According to LDA (VWN), scandium oxychloride (ScOCl) (#59) has a calculated smallest direct gap of 4.075 eV.
According to GGA-PBEsol, K5HF4 (#166) has a calculated smallest direct gap of 4.415 eV.
According to HSE, 8H-silicon carbide (-0.8% (11-20) biaxial strain) has a calculated smallest direct gap of 3.866 eV, a hole mass (harmonic mean over directions) of 0.568 m_e, an energy relative to the unstrained cell of 2.448 meV/atom and a mean in-plane stress, positive in tension of -4.752 GPa. As measured, unstrained SiC (cubic, F-43m) has a smallest direct gap of 6.0 eV (300 K). As measured, unstrained SiC (phase not stated) has a hole mass of 1 m_e (mean value).
According to HSE, Ga3AlN3P (R3m) (-1.5% biaxial strain in the (0001) plane, other dimensions held) has a calculated smallest direct gap of 0.888 eV, an energy relative to the unstrained cell of 7.747 meV/atom and a mean in-plane stress, positive in tension of -6.367 GPa.
According to B3LYP, AuIn3Sb2Te2 (#115) has a calculated smallest direct gap of 0.484 eV.
According to GGA-PBEsol, B6As5Sb (#8) has a calculated smallest direct gap of 0.983 eV.
At the TASK level, germania (GeO2) (#40) shows a calculated smallest direct gap of 5.786 eV. When GeO2 (rutile, P42/mnm) is measured, the band gap is 4.68 eV.
According to HSE, CaAgAuGeS4 (#5) has a calculated smallest direct gap of 1.492 eV and a hole mass (harmonic mean over directions) of 0.404 m_e.
According to GGA-PBEsol, WGeO4 (#52) (-2% (001) biaxial strain) has a calculated smallest direct gap of 1.163 eV.
At the HSE level, Mg3Hg2SeTe4 (R3m) (+1% biaxial strain in the (0001) plane) shows a calculated smallest direct gap of 1.166 eV, an energy relative to the unstrained cell of 1.522 meV/atom and a mean in-plane stress, positive in tension of 0.754 GPa.
According to optPBE-vdW, AsS2 (C2/m) (-1% uniaxial strain along [010]) has a calculated smallest direct gap of 1.232 eV.
At the HSE level, germanium diiodide (GeI2) (#186) (constrained to the GeAt2 lattice) shows a calculated smallest direct gap of 2.746 eV. Experimentally, unstrained GeI2 (P-3m1) has a band gap of 2.59 eV (optical measurement).
According to PBE0, Rb5AgO2Te (#123) has a calculated smallest direct gap of 3.131 eV.
According to EV93, C18H8B2N4O4 (#2) has a calculated smallest direct gap of 0.787 eV.
According to optB88-vdW, LaLuV2O8 (#119) (-2.4% (100) biaxial strain) has a calculated smallest direct gap of 3.028 eV.
According to LAK, AgS2TaO7 (#63) has a calculated smallest direct gap of 2.731 eV.
At the HSE level, AlInB8P6Sb4 (#6) (-2% [010] uniaxial strain) shows a calculated smallest direct gap of 0.599 eV, an energy relative to the unstrained cell of 4.318 meV/atom and a uniaxial stress, positive in tension of -4.640 GPa.
At the r²SCANh level, C18H10Cl2O2S2 (#2) (pressure: 0.5 GPa) shows a calculated smallest direct gap of 1.985 eV. In experiments on C18H10Cl2O2S2 (P-1) at ambient pressure, the optical gap is 2.08 eV (295 K, optical spectroscopy).
At the HSE level, InAl3BAs5 (#160) (+1.5% [11-20]/[1-100] shear strain) shows a calculated smallest direct gap of 0.205 eV.
At the HSE06+D3 level, C6H12Bi2O8 (#2) shows a calculated smallest direct gap of 3.231 eV.
At the HSE06+D3 level, WMo2S2Se4 (Cm) (-3.6% biaxial strain in the (001) plane, other dimensions held) shows a calculated smallest direct gap of 1.919 eV, an energy relative to the unstrained cell of 28.50 meV/atom and a mean in-plane stress, positive in tension of -7.107 GPa.
At the GW (G0W0 from r²SCAN) level, C5H6N2O5 (#2) (pressure: 6 GPa) shows a calculated smallest direct gap of 4.732 eV.
At the r²SCANh level, HgCd3Se2Te2 (#160) (-2% (10-10) biaxial strain) shows a calculated smallest direct gap of 0.679 eV.
According to rev-vdW-DF2, Mo4SSe3Te4 (#8) (+2.4% [010]/[100] shear strain) has a calculated smallest direct gap of 0.964 eV.